| Crystal | Symmetry | System | Theory | Remark | Result | experiment |
|---|---|---|---|---|---|---|
| Be1 Li2 O2 | C2/c | - | r2SCAN | - | calculated band gap 6.8 eV | - |
| B3 H3 Ti2 V1 | P-3m1 | - | PBE | - | shear modulus 125 GPa; Young's modulus 311 GPa | - |
| Lu2HgF8 | C2/m | - | PBEsol | - | density 8.65 g/cm³ | - |
| Ba1 In1 Sn1 | P63/mmc | - | r2SCAN | - | density 5.87 g/cm³; cohesive energy 3.27 eV/atom; states at Fermi level 0.21 per eV per atom | - |
| Ni3 Si1 U2 | P63/mmc | - | PBEsol | - | largest atomic moment 1.03 μB; magnetisation 0.35 T; size of the spin polarisation at Fermi level 41 %; lead of parallel spins over the best other order 12 meV per magnetic atom | - |
| alpha-BiB3O6 | C2 | - | r2SCAN with spin-orbit coupling | - | Rashba coefficient of the conduction edge in r2SCAN 0.69 eV Å; share of the conduction edge's spins on one axis in r2SCAN 58 %; overall share of the conduction edge's spins on one axis in r2SCAN 56 %; valley splitting of the valence edge in r2SCAN 0.000 meV | - |
| Li7 Si2 | P-3m1 | - | HSE06 | - | net magnetic moment 0.0 μB/atom | - |
| Cr1 Na1 O4 Tc1 | Pm | - | r2SCAN+U | - | volume 12 Å³/atom | - |
| Ba2 N3 P1 | Cmcm | - | r2SCAN | - | volume 17 Å³/atom | - |
| Cr5 In1 S8 | Cm | - | r2SCAN | - | density 4.04 g/cm³; energy above competing phases -2 meV/atom; cohesive energy 4.09 eV/atom | - |
| Hg3 S1 Se3 Tl2 | Cc | - | HSE06+D3 | - | calculated least direct gap 2.03 eV; density 9.07 g/cm³; energy above competing phases 2 meV/atom | - |
| La2 O4 Zn1 | Cmce | - | r2SCAN | - | volume 14 Å³/atom | - |
| Be1 Co1 Lu1 Si1 | Cmcm | - | r2SCAN | - | volume 14 Å³/atom | - |
| Co2V2O7 | C2/m | - | PBE | - | largest atomic moment 2.40 μB; magnetisation 0.00 T; lead of parallel spins over the best other order -11 meV per magnetic atom | - |
| As2 Cl1 Co4 K2 | Cmmm | - | r2SCAN+rVV10 | the magnetic order is undecided | largest atomic moment 1.75 μB; magnetisation 0.39 T; size of the spin polarisation at Fermi level 22 %; lead of parallel spins over the best other order 0.0 meV per magnetic atom | - |
| Cl4 Cr1 Na2 | P21/c | - | r2SCAN+rVV10 | - | density 2.60 g/cm³; energy above competing phases 7 meV/atom; cohesive energy 3.45 eV/atom | - |
| Co1 Mg1 Se2 | P-4m2 | - | r2SCAN | - | calculated band gap 1.1 eV | - |
| Cl2 Lu2 O5 Sr3 | I4/mmm | - | r2SCAN | - | volume 18 Å³/atom | - |
| Ba1 Cs1 La3 S1 Sb2 Se1 Te1 | R3m | - | HSE06 | - | calculated least direct gap 1.23 eV; density 5.28 g/cm³; energy above competing phases 76 meV/atom | - |
| InSb2S4Cl | C2/m | - | HSE06 | - | calculated least direct gap 2.25 eV | band gap = 1.8 eV (UV-vis diffuse reflectance) |
| NaZnSb | P63mc | - | PBE | - | density 4.97 g/cm³; energy above competing phases 9 meV/atom; cohesive energy 1.94 eV/atom | - |
| EuYBeF7 | R3 | - | r2SCAN | - | volume 13 Å³/atom | - |
| Fe2 H2 Tb1 | I-4 | - | PBE | - | bulk modulus 98 GPa | - |
| ScCl3 | R-3 | no spin | r2SCAN+rVV10 | - | formation energy -2.5 eV/atom | ScCl3 (R-3): formation enthalpy = -220.7 kcal/mol, or -2.393 eV/atom (298 K, solution calorimetry) |